{"formula": "ordered Ge₀.₃₇₅Si₀.₆₂₅", "sg": "Cm, monoclinic", "xc": "PBE0", "calculated VBM–CBM gap [eV]": 1.75}
{"formula": "trigonal tellurium", "xc": "DFT-r2SCAN", "remark": "without LO-TO splitting", "highest optical phonon frequency at Γ [1/cm]": 142, "experiment": "highest zone-centre phonon = 142 cm⁻¹ (crystalline tellurium, Raman scattering)"}
{"formula": "ordered Sn₀.₇₅Ge₀.₂₅S₂", "case": "2D sheet, +3% uniaxial strain along a shortest lattice vector", "xc": "DFT-PBE", "ionisation energy [eV]": 7.05}
{"formula": "YZrPt₂", "sg": "Amm2, orthorhombic", "xc": "DFT-PBEsol", "DOS within ~0.2 eV of E_F [states/eV per atom]": 0.683, "Fermi velocity averaged over the Fermi surface [10⁵ m/s]": 3.801}
{"formula": "HfMoN₂", "sg": "P6̄m2, hexagonal", "case": "+1.6% uniaxial strain along [1-100]", "xc": "DFT (LDA)", "DOS within ~0.2 eV of E_F [states/eV per atom]": 0.443}
{"formula": "BaS", "sg": "P63/mmc", "case": "+2.4% uniaxial strain along [1-100]", "xc": "DFT-PBEsol", "mean transverse normal strain [%]": -0.669}
{"formula": "Zn₂AsBr", "sg": "P3m1, trigonal", "xc": "PET-MAD-S 1.6 (machine-learned potential)", "VRH shear modulus G [GPa]": 14.75, "Hill-averaged Young's modulus [GPa]": 38.09, "elastic modulus C11 [GPa]": 87.69, "elastic modulus C12 [GPa]": 38.99, "elastic modulus C13 [GPa]": 8.81, "elastic modulus C33 [GPa]": 32.30}
{"formula": "Fe₂Co₃Ni₃", "sg": "P4̄m2, tetragonal", "xc": "DFT-PBE", "E_f [eV/atom]": -0.06}
{"formula": "ordered Sn₀.₅Ge₀.₅", "sg": "P6₃mc, hexagonal", "xc": "DFT-HSE06", "calculated VBM–CBM gap [eV]": 0.00}
{"formula": "cotunnite-type CaH2", "sg": "Pnma", "xc": "revPBE", "calculated VBM–CBM gap [eV]": 3.09}
{"formula": "ordered Ta₀.₅Nb₀.₅N", "sg": "P6̄m2, hexagonal", "xc": "RPBE", "DOS within ~0.2 eV of E_F [states/eV per atom]": 0.061}
{"formula": "α-BIBO", "sg": "C2, monoclinic", "case": "+0.75% biaxial strain in the (100) plane", "xc": "mBJ", "conduction-band effective mass [m_0]": 1.24}
{"formula": "Cs₂GeSe₃", "sg": "C2/m, monoclinic", "xc": "DFT (LDA)", "conduction-band effective mass [m_0]": 1.13}
{"formula": "NiO", "case": "sheet", "xc": "DFT (LDA)", "DOS within ~0.2 eV of E_F [states/eV per atom]": 1.071, "spin polarisation near the Fermi level [%]": -17.89, "highest spin magnetic moment among all atomic sites [Bohr magnetons]": 0.570}
{"formula": "AlB₅As₆", "sg": "P6̄m2, hexagonal", "xc": "SevenNet-l3i5+D3(BJ) (machine-learned potential)", "E_f [eV/atom]": 0.61}
{"formula": "Ca₂AuAgSb₄", "sg": "P4̄m2, tetragonal", "xc": "PET-OMat-S (machine-learned potential)", "lowest Γ-point phonon frequency excluding acoustic modes (imaginary reported as negative) [1/cm]": 11.38}